Compound & Space group & System & Method & Remark & Result & experiment \\
\hline
N$_{2}$TaV & P$\bar{6}$ & - & LAK & doubtful & electronic DOS in a window of about ±0.4 eV centered on the Fermi energy 0.214 states/eV per atom & - \\
BaHfO$_{6}$SnSr & F$\bar{4}$3m & - & PBE & - & average volume per atom 14.5 Å³/atom & - \\
GaSbSe$_{2}$Te & - & two-dimensional crystal & LDA & doubtful & EA 5.10 eV & - \\
gallium monotelluride & - & two-dimensional crystal, both in-plane lattice constants changed by +0.8% & HSE06 & - & computed bandgap energy 2.05 eV & - \\
ZrSiO4 & F-43m & - & WC & - & computed bandgap energy 5.16 eV & ZrSiO4 (phase not stated): band gap = 6.5 eV (approximate) \\
AlC$_{2}$Mo$_{3}$ MAX phase & - & - & LDA & - & average volume per atom 12.0 Å³/atom & - \\
rhombohedral tetraaluminium tricarbide & - & biaxially strained by +3% in the (0001) plane & LDA & - & average volume per atom 11.6 Å³/atom & unstrained Al4C3 (R-3m): volume = 11.42 Å³/atom (diffraction) \\
N$_{8}$SiZr$_{5}$ & R$\bar{3}$m & under 10 GPa pressure & HSE06@PBE & - & computed minimum direct energy gap 2.074 eV & - \\
In & P63/mmc & - & PBE & - & average volume per atom 27.6 Å³/atom & In (I4/mmm): volume = 26.14 Å³/atom (diffraction) \\
MoSe$_{2}$Te$_{2}$W & P$\bar{6}$m2 & +0.75% strain applied along the [1$\bar{1}$00] axis & rVV10 & - & unit-cell edge length a 3.486 Å; c lattice constant 13.72 Å; theoretical density 8.006 g/cm³; avg. NN distance r$_{NN}$ 2.671 Å; distance from tungsten to the closest atom in its first coordination shell 2.599 Å; distance from tungsten to the furthest atom in its first coordination sphere 2.606 Å & - \\
cubic GeTe & Fm-3m & - & WC & - & average volume per atom 26.3 Å³/atom & volume = 26.81 Å³/atom (diffraction) \\
GdGeNi$_{5}$ & P6$_{3}$/mmc & - & PBE+U & - & unit-cell edge length a 4.822 Å; c lattice constant 18.91 Å & - \\
Ge2Si & P3m1 & +1.5% biaxial strain in the (0001) plane & LDA & doubtful: the gap is so narrow that the bands may be crossed or inverted & computed bandgap energy 0.11 eV & - \\
cadmium metasilicate & Cm & - & r2SCAN & doubtful: the gap is so narrow that the bands may be inverted & directional harmonic mean hole mass ⟨1/m$_{h}$*⟩⁻¹ 1.393 m₀ & - \\
ClHNa$_{2}$ & R$\bar{3}$m & biaxially strained by -1% in the (10$\bar{1}$0) plane & PBE & - & computed minimum direct energy gap 4.043 eV & - \\
TiWO5 & I4mm & - & r2SCAN+rVV10 & doubtful & effective mass of electrons 0.41 m₀ & - \\
B$_{3}$C$_{3}$Ce & R3m & - & PET-OMat-S (machine-learned potential) & - & frequency of the lowest Γ-point optical mode (negative values denote imaginary frequencies) -100.4 cm⁻¹ & - \\
KBiZr2O6 & Pmm2 & - & PBE & - & unit-cell edge length a 4.144 Å; unit-cell parameter b 8.415 Å; c lattice constant 4.252 Å; theoretical density 5.897 g/cm³; avg. NN distance r$_{NN}$ 2.157 Å; distance from oxygen to the closest atom in its first coordination shell 1.983 Å & - \\
Si$_{4}$TaTi & F222 & - & PET-MAD-S 1.6 (machine-learned potential) & - & ΔH$_{f}$ -0.51 eV/atom & - \\
Al$_{3}$B$_{3}$N$_{5}$Sb & Amm2 & - & r2SCAN & - & ΔH$_{f}$ -0.36 eV/atom & - \\
HfSi$_{2}$V & Pmmm & in the VTiSi$_{2}$ lattice & LDA & - & avg. NN distance r$_{NN}$ 2.525 Å; average nearest-neighbor distance at the 12-coordinate Hf site 2.657 Å & - \\
LaVO3 & R-3c & +1.5% shear strain between [11-20] and [1-100] & MACE-MPA-0 (machine-learned potential) & doubtful: the cells may differ in a second way, such as a distortion that only some of them made, so their differences needn't come from the stated change & strain energy -2.208 meV/atom; tangential stress 0.483 GPa & - \\
beta-quartz germanium oxide & - & under 8 GPa pressure & PBEsol & - & effective mass of electrons 0.42 m₀ & - \\
Ga5AlSb6 & Cm & - & PET-OMat-S (machine-learned potential) & - & average volume per atom 30.1 Å³/atom & - \\